{"compound": "fcc iridium", "method": "PBEsol", "V/N [Å^3/atom]": 14.1, "experimental value": "volume = 14.15 Å³/atom (diffraction)"}
{"compound": "YNiSb", "space_group": "F4̄3m, no. 216", "method": "PBE", "V/N [Å^3/atom]": 21.5, "experimental value": "volume = 20.96 Å³/atom (diffraction)"}
{"compound": "Na2ZnO2", "space_group": "P21/c", "method": "PBE", "average first-shell bond length around the O site [Å]": 2.016}
{"compound": "Mg₂ZnO₃", "space_group": "C2/m, no. 12", "system": "-3% biaxial strain in the (001) plane", "method": "PBEsol", "cell parameter a [Å]": 9.632, "lattice parameter b [Å]": 2.904, "c lattice constant [Å]": 8.597, "density ρ [g/cm^3]": 4.916, "average nearest-neighbor distance [Å]": 2.056, "minimum distance from Zn to its nearest neighbors [Å]": 2.072}
{"compound": "ordered Mg₀.₂₅Cd₀.₂₅Zn₀.₅O", "space_group": "P3m1, no. 156", "system": "-1% biaxial strain in the (0001) plane", "method": "HSE06@PBE", "calculated band gap [eV]": 1.82}
{"compound": "Janus SnSSe", "space_group": "P3m1, no. 156", "method": "LDA", "V/N [Å^3/atom]": 23.0}
{"compound": "HfSnSi2O8", "space_group": "I-4m2", "system": "-3.6% biaxial strain in the (001) plane", "method": "PBE", "E_strained − E_unstrained [meV per atom]": 34.08, "mean in-plane normal stress in the tension-positive convention [GPa]": -14.38}
{"compound": "La₂LuAlO₆", "space_group": "C2/m, no. 12", "system": "-2.4% uniaxial strain along [010]", "method": "r2SCAN", "first-shell O bond distance (max.) [Å]": 2.392, "avg. transverse strain εT [%]": 0.685}
{"compound": "Zn₃InAlO₆", "space_group": "R3m, no. 160", "method": "PBEsol", "remark": "doubtful: the gap is so narrow that the bands may be inverted", "conduction-band effective mass [m_0]": 0.14}
{"compound": "LiBGeO₄", "space_group": "I4̄, no. 82", "system": "+1.2% biaxial strain in the (001) plane", "method": "PBEsol", "remark": "without LO-TO splitting", "highest phonon wavenumber at q = 0 (without LO–TO splitting) [cm-1]": 918}
{"compound": "CaZnO₂", "space_group": "R3m, no. 160", "method": "SevenNet-l3i5 (machine-learned potential)", "formation energy from the elements [eV per atom]": -2.03}
{"compound": "Na₂CuFeF₆", "space_group": "P2₁/c, no. 14", "method": "PBE+U", "calculated gap between occupied and unoccupied bands at the sampled k-points (may overestimate the band gap, reported as 0 below 0.1 eV) [eV]": 0.27}